At the PBEsol+D3(BJ) level, wurtzite ZnSe (11-20) [No. 186] (6.1 Å thick layer) shows an ionization potential of 5.94 eV. In experiments on ZnSe (F-43m), the ionisation energy is 6.7 eV (approximate value).
According to PBE+D4, an ultrathin sheet of δ-GaSe (3L) has an ionization potential of 5.28 eV. As measured, GaSe (P-6m2) has an ionisation energy of 5.4 eV (ultraviolet photoemission in ultrahigh vacuum).
According to revTPSS, Cd2PI (11-20) [No. 156] (6.5 Å thick layer) has an ionization potential of 5.36 eV.
According to PBEsol+D3(BJ), a slab cut parallel to the (100) plane of LaGaO3 (~8 Å thick) has an ionization potential of 6.14 eV.
According to HSE06@PBE, an ultrathin sheet of SnHfO3 [No. 148] (2L) has an ionization potential of 5.56 eV.
At the DFT-PBEsol level, ferroelectric LiNbO3 (11-20) [No. 161] (5.1 Å thick layer) shows an ionization potential of 6.36 eV.
At the PBEsol+D3(BJ) level, the (11-20) surface of MgZn4S5 [R3m] (5.7 Å film) shows an ionization potential of 5.99 eV.
At the DFT-r2SCAN level, an ultrathin sheet of 3R-MoTe2 (1-layer slab) shows an ionization potential of 5.01 eV. As measured, MoTe2 (P63/mmc) has an ionisation energy of 4.9 eV ((0001) face, photoemission).
According to r2SCAN+rVV10, Mg2HgZnO4 (010) [No. 38] (15.9 Å thick layer) has an ionization potential of 5.84 eV.
At the PBE+D2 level, an ultrathin sheet of α-MoO3 (2L) shows an ionization potential of 8.46 eV. Experimentally, MoO3 (Pnma) has an ionisation energy of 9.5 eV.
According to DFT-PBEsol, the (11-20) surface of Li2HCl [R-3m] (8.3 Å film) has an ionization potential of 5.23 eV.
According to DFT-r2SCAN, an ultrathin sheet of α-SnSe (1-layer slab) has an ionization potential of 4.58 eV. Measurements on SnSe (orthorhombic (GeS-type, Pnma)) find an ionisation energy of 4.92 eV ((100) face, XPS secondary cut-off).
According to DFT-PBEsol, In2NP (100) [No. 31] (5.7 Å thick layer) has an ionization potential of 5.13 eV.
According to DFT-r2SCAN, KO3Br (11-20) [No. 160] (9.1 Å thick layer) has an ionization potential of 6.81 eV.
According to HSE06@PBE, an ultrathin sheet of rhombohedral Bi2Se3 [No. 166] (3L) has an ionization potential of 5.70 eV.
At the PBE+D3 level, Si5C (100) [No. 119] (3.6 Å layer with hydrogen surface passivation) shows an ionization potential of 4.27 eV.
At the PBE+D3(BJ) level, an ultrathin sheet of Mo2S2SeTe [No. 6] (1-layer slab) (remark: doubtful) shows an ionization potential of 4.82 eV.
According to HSEsol, NaAgH2F4 (010) [No. 12] (7.0 Å thick layer) has an ionization potential of 7.30 eV.
At the revPBE+D3(BJ) level, a sheet of SnSSe [P21/m] (2 layers) shows an ionization potential of 5.96 eV.
At the DFT (LDA) level, Cd2SnO4 (010) [No. 55] (14.9 Å thick layer) shows an ionization potential of 6.25 eV.
According to DFT-PBEsol, AuPS4 (100) [No. 82] (13.1 Å thick layer) has an ionization potential of 5.48 eV.
According to PBE+D3(BJ), an ultrathin sheet of Al2InGaTeSe3 [No. 8] (4L) (remark: doubtful) has an ionization potential of 5.57 eV.
At the DFT (LDA) level, rutile GeO2 (001) [No. 136] (4.3 Å thick layer) shows an ionization potential of 6.98 eV.
At the DFT-PBE level, the (11-20) surface of InGaTe2 [R-3m] (4.2 Å film) shows an ionization potential of 5.02 eV.
At the DFT-r2SCAN level, the (001) surface of rock-salt PbTe [Fm-3m] (9.7 Å film) shows an ionization potential of 4.72 eV. Experiment gives PbTe (Fm-3m) an ionisation energy of 5 eV (photoemission threshold).
At the r2SCAN+D3(BJ) level, Al3P2As (100) [No. 31] (5.9 Å thick layer) shows an ionization potential of 5.71 eV.
According to DFT-PBE, the (010) surface of Cu2InAlO4 [C2/m] (6.2 Å film) has an ionization potential of 4.78 eV.
At the DFT (LDA) level, an ultrathin sheet of W5S6Se4 [No. 8] (2L) (remark: doubtful) shows an ionization potential of 5.49 eV.
According to MS2, an ultrathin sheet of HfSSe [No. 10] (1-layer slab) has an ionization potential of 5.97 eV.
According to DFT-PBE, an ultrathin sheet of Ga2TeSe [No. 160] (1-layer slab) (remark: doubtful) has an ionization potential of 5.08 eV.
At the DFT-PBEsol level, rock-salt BaSe (001) (9.8 Å thick layer) shows an ionization potential of 4.25 eV. Experimentally, BaSe (cubic, Fm-3m) has an ionisation energy of 4.7 eV (298 K, photoelectric threshold).
At the DFT-PBEsol level, the (11-20) surface of CdHgS2 [R3m] (4.1 Å film) shows an ionization potential of 5.71 eV.